DFT results

Task: estimate the optB88-vdW result for Br3Te in No. 8 (2 GPa).
Answer: lowest Γ-point phonon frequency excluding acoustic modes (imaginary reported as negative) 37.33 cm^-1

Task: estimate the r2SCAN+SOC result for barium metatitanate (BaTiO3) in No. 148.
Answer: atomic volume 14 Å^3/atom
Experimentally, BaTiO3 (R3m) has a volume of 12.84 Å³/atom (diffraction).